Calculations on tetragonal TaRu<sub>2</sub>Al (space group P4/mmm) with PET-OMat-S (machine-learned potential) yield an average volume per atom of 14.8 Å3/atom.
With SevenNet-l3i5+D3(BJ) (machine-learned potential), we obtain for MgZn3O4 (space group Pmm2) an average volume per atom of 12.1 Å3/atom.
With DFT-r2SCAN, we obtain for rhombohedral Al<sub>4</sub>NPSb<sub>2</sub> (space group R3m) (at 2 GPa) an average volume per atom of 21.4 Å3/atom.
With DFT (LDA), we obtain for trigonal ordered Ga<sub>0.75</sub>Al<sub>0.25</sub>As (space group P3m1) an average volume per atom of 22.2 Å3/atom.
With rigid-ion Morse (force field), we obtain for trigonal TiO<sub>2</sub> (space group P3<sub>1</sub>21) an average volume per atom of 19.2 Å3/atom. When TiO2 (P42/mnm) is measured, the volume is 10.41 Å³/atom (diffraction).
With PET-OMat-S+D3(BJ) (machine-learned potential), we obtain for BiSbSeTe2 (space group R3m) (+2.4% biaxial strain in the (0001) plane) an average volume per atom of 31.3 Å3/atom.
With DFT-PBE, we obtain for inverse spinel MgGa<sub>2</sub>O<sub>4</sub> (space group Imma) an average volume per atom of 10.7 Å3/atom.
Calculations on MAX-phase Ta<sub>2</sub>GaC (+0.5% uniaxial strain along [0001]) with DFT-PBE yield an average volume per atom of 14.4 Å3/atom.
Calculations on monoclinic Hg₄SSeTe₂ (space group Pm) with DFT-PBE yield an average volume per atom of 32.8 Å3/atom.
Calculations on tetragonal SrTiO3 (space group I4/mcm) with rigid-ion Morse (force field) (remark: doubtful) yield an average volume per atom of 12.1 Å3/atom. As measured, SrTiO3 (I4/mcm) has a volume of 11.84 Å³/atom (diffraction).
With PET-OMat-S (machine-learned potential), we obtain for tetragonal Ta<sub>2</sub>Se<sub>8</sub>I (space group I422) (+0.8% biaxial strain in the (001) plane) an average volume per atom of 28.8 Å3/atom.
With PET-MAD-S 1.6 (machine-learned potential), we obtain for trigonal Ga<sub>3</sub>Al<sub>3</sub>N<sub>5</sub>P (space group P3m1) (+0.5% uniaxial strain along [1-100]) an average volume per atom of 12.1 Å3/atom.
Calculations on rhombohedral LiMn<sub>3</sub>Fe<sub>2</sub>O<sub>8</sub> (space group R3m) with DFT-PBEsol yield an average volume per atom of 9.4 Å3/atom.
Calculations on orthorhombic KNbO<sub>3</sub> (+1% uniaxial strain along [100]) with PET-OMAD-S+D3(BJ) (machine-learned potential) yield an average volume per atom of 12.6 Å3/atom. Experiment gives unstrained KNbO3 (Amm2) a volume of 12.94 Å³/atom (diffraction).
Calculations on trigonal ordered Sn<sub>0.375</sub>Si<sub>0.125</sub>Ge<sub>0.5</sub> (space group P3m1) with DFT-r2SCAN yield an average volume per atom of 26.9 Å3/atom.
Calculations on orthorhombic HfTiV<sub>2</sub>O<sub>8</sub> (space group Imm2) (+1.6% biaxial strain in the (001) plane) with PET-OMat-S (machine-learned potential) yield an average volume per atom of 11.2 Å3/atom.